Computed values

Compound  Space group  System  Theory  Remark  Theoretical smallest direct gap [eV]  measured
half-Heusler LiCdAs (110)  F-43m, no. 216  slab thickness = 4.5 Å  HSE06  -  1.667  -
CaH2 (calcium hydride)  Fm-3m, no. 225  -  HSE06  -  4.191  -
InGaS3 (010)  Cm, no. 8  slab thickness = 3.8 Å  HSE06@PBE  -  2.221  bulk InGaS3 (P61): band gap = 2.73 eV (imaging spectroscopic ellipsometry)
Mg3ZnO4 (010)  C2/m, no. 12  slab thickness = 7.6 Å  HSE06+D3(BJ)  -  2.740  -
BeO (beryllium oxide)  P42/mnm, no. 136  (001) surface, slab thickness = 12.1 Å  HSEsol  -  7.045  bulk BeO (wurtzite, P63mc): band gap = 10.59 eV
zircon-type ZrSiO4 (110)  -  slab thickness = 9.3 Å  LDA  -  4.421  -
Al2O3  -  (0001) film, about 9 Å thick, with Ga for the outermost Al  PBEsol  -  3.963  -
InGaPAs  -  slab cut parallel to the (11-20) plane, thickness ≈ 8 Å, indices referred to the ordered cell, Sb substituted for the outermost As  HSE06@PBE  -  2.091  -
TiSnS4 (110)  Imma, no. 74  slab thickness = 12.5 Å  HSE06  -  1.345  -
YNbN2S (11-20)  P-6m2, no. 187  slab thickness = 5.5 Å  HSE06@PBE  -  2.111  -
ZnSiN2  P3m1  (11-20) surface, 6.1 Å film  HSE06@PBE  -  2.738  -
CsTlClBr (110)  P4mm, no. 99  slab thickness = 13.7 Å  PBEsol  -  3.255  -
SiGe (001)  Pnma, no. 62  hydrogen-terminated film, 6.8 Å thick  HSEsol  -  1.537  -
Mg3Cd2O5 (010)  Immm, no. 71  slab thickness = 8.9 Å  HSE06@PBE  -  3.139  -
LuNbO4 (lutetium niobate)  P2/c, no. 13  -  PBEsol  -  3.589  -
rhombohedral lithium niobate  R3c, no. 161  -  HSE06@PBE  -  5.482  smallest direct gap = 4.12 eV (optical absorption)
GeP  C2/m  -  PBEsol+D3(BJ)  -  0.335  band gap = 0.9 eV
CdI2-type magnesium chloride  -  -  HSE06@PBE  -  6.851  MgCl2 (R-3m): band gap = 7.5 eV (estimated from Cl K X-ray emission and absorption spectra)
Li3As  P6/mmm  (11-20) surface, 4.5 Å film  HSE06@PBE  -  1.921  -
BiSbTe3  P21/m, no. 11  freestanding sheet, 1-layer-thick film  HSE06@PBE  -  1.429  -
CdCl2 (cadmium chloride)  P-4m2, no. 115  freestanding sheet, layer count 5  PBE+D3(BJ)  doubtful: the cell may not be fully relaxed  3.082  bulk CdCl2 (R-3m): band gap = 6.4 eV (single crystal, near-normal-incidence reflectance)
WMo3S8  Pm  -  HSE06@PBE  -  1.723  -
MgZnO2 (11-20)  P3m1, no. 156  slab thickness = 9.9 Å  HSE06@PBE  -  3.759  MgZnO2 (alloy, P63mc): band gap = 4.5 eV (film)
Rb2SiF6 (rubidium hexafluorosilicate)  Fm-3m, no. 225  (110) surface, slab thickness = 12.2 Å  HSE06@PBE  -  8.729  -
CSi2N4 (010)  P21/m, no. 11  slab thickness = 4.1 Å  PBEsol  -  0.911  -
alpha-quartz silica (0001)  P3121, no. 152  slab thickness = 9.2 Å  r2SCAN  -  4.213  bulk SiO2 (P42/mnm): optical gap = 8.75 eV (single crystal, 290 K, optical absorption threshold)
C (carbon)  Fd-3m, no. 227  (111) surface, hydrogen-terminated film, 14.4 Å thick  HSE06@PBE  -  3.316  bulk C (diamond, Fd-3m): smallest direct gap = 7.02 eV (single crystal, 295 K, reflectance)
chalcopyrite zinc tin arsenide (110)  -  slab thickness = 6.2 Å  HSE06  -  0.954  bulk ZnSnAs2 (I-42d): band gap = 0.7 eV
CdHgS2 (11-20)  R3m, no. 160  slab thickness = 6.3 Å  PBE0@PBE  -  2.813  -
Ca3BN3 (110)  P4/mmm, no. 123  slab thickness = 12.5 Å  HSE06@PBE  -  1.691  -
CaHfO2F2  R3m, no. 160  -  HSE06@PBE  -  6.554  -
InGa2PAs2 (100)  Imm2, no. 44  slab thickness = 6.1 Å  PBEsol  -  0.822  -